crystal  symmetry  system  method  remark  total magnetic moment per atom [μB per atom]  experiment
orthorhombic Tl2IrSbO8  Cmmm, #65  -  DFT (LDA)  doubtful: the smearing may have much effect on the result  0.1  -
tetragonal Fe2LaBaO5  P4/mmm, #123  -  DFT-HSE06  -  1.0  -
monoclinic Cd3MnMg4S4Te4  Cm, #8  uniaxial strain ε = +4.5% along [010]  DFT-PBEsol  -  0.3  -
rhombohedral TaInFe2O6  R3, #146  -  r2SCAN-L  -  0.0  -
orthorhombic PtNO2F6  Cmmm, #65  uniaxial strain ε = +1.6% along [010]  DFT (LDA)  -  0.1  -
XA-type CoFe2Si  -  -  GAM  -  1.5  saturation moment per atom = 1.248 μB (inverse Heusler Xa (Hg2CuTi type))
cubic HgFe4Ta  F-43m, #216  lattice parameters set to TaFe4Zn values  HISS  -  1.6  -
monoclinic Ta3Hf2Cr3C8  P2/m, #10  uniaxial strain ε = +3% along [001]  DFT-PBEsol  doubtful  0.3  -
trigonal Ni6MnTiSc4  P-3m1, #164  -  BEEF-vdW  -  0.3  -
triclinic MnBa2N3  P-1, #2  -  DFT-HSE06  -  0.0  -
monoclinic PtVS4  Cm, #8  uud state  DFT (LDA)  -  0.0  -
cubic Ni7Co  Fm-3m, #225  (001) biaxial strain, ε = -1.5%  MVS  -  0.9  -